1. TaRuVO6 (space group P42nm): HSE06 (remark: doubtful: it includes the strain energy of another functional's geometry) energy of formation -2.27 eV per atom
2. Sn3Ge8Pb (space group P3m1), -2.25% biaxial strain in the (11-20) plane: PBEsol (remark: without LO-TO splitting) top optical phonon 261 cm⁻¹
3. Li5Mg (space group P-62m), at the lattice parameters of MgSn5: PBEsol density of states within about 0.2 eV of the Fermi level 0.517 states/eV per atom
4. D022 Al3V: LDA density of states within about 0.2 eV of the Fermi level 0.248 states/eV per atom, mean Fermi velocity 2.015 10⁵ m/s
5. K2HSI (space group P21/m): PBEsol bulk modulus 13 GPa
6. CuRbCs4O2Se (space group P4/mmm): mBEEF calculated smallest direct gap 1.155 eV
7. PdNi3Pt4Si4 (space group I-42m): PET-OMat-S (machine-learned potential) shear modulus (Hill average) 52.08 GPa, Young's modulus (Hill average) 143.9 GPa, highest zone-centre vibration of the computed cell 437.2 cm⁻¹, energy of mixing from PtNiSi and PtPdSi in the P4/nmm structure 13.02 meV/atom, Poisson's ratio (Hill average) 0.381, longitudinal speed of sound in a polycrystal 4.729 km/s
8. LaIrGe (space group P-6m2): PBEsol volume 21.6 Å³ per atom
9. Zn2Be2Te3S (space group Cm): PBEsol bulk modulus 60 GPa
10. Cd4SSeTe2 (space group Cm): r2SCAN hole mass (harmonic mean over directions) 0.220 m_e
11. ordered Mg0.25Zn0.75S (space group P-43m): r²SCAN+D4 static permittivity 7.9
12. SrAgI2Br (space group C2): r²SCAN+D3(BJ) energy of formation -1.56 eV per atom
13. Mg2NaCsAs2 (space group P4mm): r2SCAN density 3.369 g/cm³, mean distance to the nearest neighbour 2.937 Å, lattice constant a 4.477 Å, lattice constant c 8.712 Å, mean distance from the As site to its 4 nearest neighbours 2.699 Å
14. Al2RuW (space group Amm2), at the lattice parameters of WRuIr2: PBEsol density of states within about 0.2 eV of the Fermi level 0.731 states/eV per atom
15. AgGeP (space group R3m): HSE06 calculated band gap 0.00 eV
16. Os3As2 (space group P-3m1): r²SCAN+SOC density of states within about 0.2 eV of the Fermi level 0.709 states/eV per atom
17. Y2MgO4 (space group Fd-3m): HSE06+BSE refractive index at 589 nm with excitons 1.979
18. Ru2TiZrN4 (space group Pmmm): SevenNet-l3i5 (machine-learned potential) (remark: without LO-TO splitting) top optical phonon 480 cm⁻¹
19. scheelite-type YAsO4 (space group I41/a): GW (G0W0 from HSE06) calculated smallest direct gap 7.494 eV
20. Ag2Cs4PAs (space group Amm2): optB88-vdW (remark: doubtful) mean electron mass 0.39 electron masses
21. AlSCl (space group P3m1), +1.5% strain along [1-100], no Poisson relaxation: LDA energy relative to the unstrained cell 0.941 meV/atom, uniaxial stress, positive in tension 1.344 GPa
22. zinc-blende BeS (space group F-43m), -2% biaxial strain in the (110) plane: GW (G0W0 from PBEsol) calculated smallest direct gap 6.961 eV
23. Al7AuLa2 (space group P-4m2): MACE-MPA-0 (machine-learned potential) energy of formation -0.48 eV per atom
24. NaScIn2Cl6 (space group R3): PBEsol shear modulus (Hill average) 5.95 GPa, Young's modulus (Hill average) 16.09 GPa, elastic constant C11 31.99 GPa, elastic constant C12 22.59 GPa, elastic constant C13 13.96 GPa
25. Sn5SSe2Te2 (space group R3m), at the lattice parameters of Pb5SSe2Te2: PBEsol (remark: without LO-TO splitting) top optical phonon 183 cm⁻¹
26. GaHf2C (space group R3m): PET-OMAD-S (machine-learned potential) lowest optical phonon at the zone centre (negative if imaginary) 93.99 cm⁻¹
27. AuVNb2 (space group Ama2): r2SCAN volume 16.8 Å³ per atom
28. B2 AlCo (space group Pm-3m): r2SCAN transverse speed of sound in a polycrystal 4.693 km/s, elastic Debye temperature 690.0 K [lab value: Debye temperature = 630 K (calorimetric, adiabatic low-temperature calorimetry)]
29. ordered In0.75Ga0.25P (space group P-4m2): PBEsol energy of formation -0.24 eV per atom
30. HgCd3S3Te (space group R3m): LC-ωPBE calculated band gap 5.89 eV
31. IrLa (space group R-3m), at the lattice parameters of LaCo: HSE06 lowest optical phonon at the zone centre (negative if imaginary) 61.64 cm⁻¹
32. L12 Pt3Co: r2SCAN volume 14.5 Å³ per atom [lab value: volume = 14.06 Å³/atom (diffraction)]